First-principles data

Measurements on LiO3Ta (R3c) find a formation enthalpy of -1416 kJ/mol (rhombohedral, powder, 298 K, oxide melt solution calorimetry with thermochemical cycle).
Q: What does PBEsol give for ferroelectric LiO3Ta?
A: The ΔHf is -2.78 eV atom⁻¹.